compound	space group	theory	volume [Å3/atom]	measured
orthorhombic cesium yttrium zinc selenide (CsYZnSe3)	Cmcm	BLYP	33.5	volume = 29.82 Å³/atom (153 K, diffraction)
hexagonal scandium germanide (Sc5Ge3)	P63/mcm	HSE06	20.1	-
hetaerolite (zinc manganite)	-	PBE	11.1	volume = 10.80 Å³/atom (diffraction)
tetragonal InLa4S9Sb	P41212	r2SCAN	25.4	volume = 24.90 Å³/atom (293 K, diffraction)
hexagonal Co2Al5 intermetallic	P63/mmc	PBE	13.8	volume = 13.67 Å³/atom (diffraction)
monoclinic lead bismuth selenide (Pb7Bi4Se13)	C2/m	HSE06	29.8	volume = 28.80 Å³/atom (300 K, diffraction)
orthorhombic neodymium gallate	Pnma	r2SCAN+D3	11.5	volume = 11.44 Å³/atom (diffraction)
cubic HoIr intermetallic	Pm-3m	r2SCAN0	19.3	volume = 19.36 Å³/atom (diffraction)
Rh2TiSn	I4/mmm	PET-OMATPES (a learned potential that was trained on r2SCAN), at its own relaxed structure and not DFT's	15.6	-
rock-salt sodium hydride	-	optB88-vdW	13.8	volume = 14.53 Å³/atom (diffraction)
tetragonal Cr5Si3	-	revPBE	11.9	volume = 12.18 Å³/atom (diffraction)
cubic strontium nitrate	Pa-3	PBE	13.8	volume = 13.29 Å³/atom (173 K, diffraction)
orthorhombic lithium nickel phosphate	Pnma	PBE+U	10.3	volume = 9.81 Å³/atom (diffraction)
η-TiNi3	P63/mmc	r2SCAN	11.4	volume = 11.67 Å³/atom (diffraction)
monoclinic Bi3ClO4	C2/c	revTPSS	18.7	volume = 18.66 Å³/atom (293 K, diffraction)
melilite-type CdGe2OS6Sr2	-	revTPSS	24.4	-